DFT results

SCAN predicts that N2 Sc1 Y1 (Pmmm) has an average volume per atom of 13.0 Å³/atom.
MACE-MPA-0 (machine-learned potential) gives WCo (R-3m) an average volume per atom of 13.5 Å³/atom.
PBEsol predicts that Tl2AlGaSe4 (I-42m) has an average volume per atom of 25.2 Å³/atom.
r2SCAN gives Al2 La8 S1 Sb2 Se3 (C2/m) an average volume per atom of 31.1 Å³/atom.
PET-OMAD-S (machine-learned potential) predicts that As2 Ga6 N1 Sb3 (Pm) has an average volume per atom of 23.3 Å³/atom.
r2SCAN+SOC predicts that As1 B4 Mo10 P1 (I422) has an average volume per atom of 12.6 Å³/atom.
MACE-MPA-0 (machine-learned potential) predicts that Ge6 Mo2 W1 (Fmmm) has an average volume per atom of 15.6 Å³/atom.
PET-OMAD-S (machine-learned potential) predicts that Cu4 Ge1 S8 Ti1 Zn2 (Pm) has an average volume per atom of 18.3 Å³/atom.
In the lab, TiPd3 (Pm-3m) shows a volume of 13.94 Å³/atom (diffraction). r2SCAN gives L12 TiPd₃ an average volume per atom of 14.8 Å³/atom.
PBEsol predicts that Al5 W2 (P4/mbm) has an average volume per atom of 16.1 Å³/atom.
PET-MAD-S 1.6 (machine-learned potential) gives As1 P2 Sb1 Y4 (Cmmm) an average volume per atom of 25.1 Å³/atom.
EAM (force field) gives Ag5 Al1 Pd3 (Imm2) an average volume per atom of 16.0 Å³/atom.
HSE12s predicts that Hf6 In1 Pb1 Zn4 (I4/mmm) has an average volume per atom of 19.7 Å³/atom.
PET-OMAD-S (machine-learned potential) gives Ca1 Rh1 Zn1 (Pnma) an average volume per atom of 18.6 Å³/atom.
r2SCAN+SOC predicts that Ti4Nb3Pt2 (P-3m1) has an average volume per atom of 16.2 Å³/atom.
r2SCAN gives GaAl4P4As (Cm) an average volume per atom of 20.9 Å³/atom.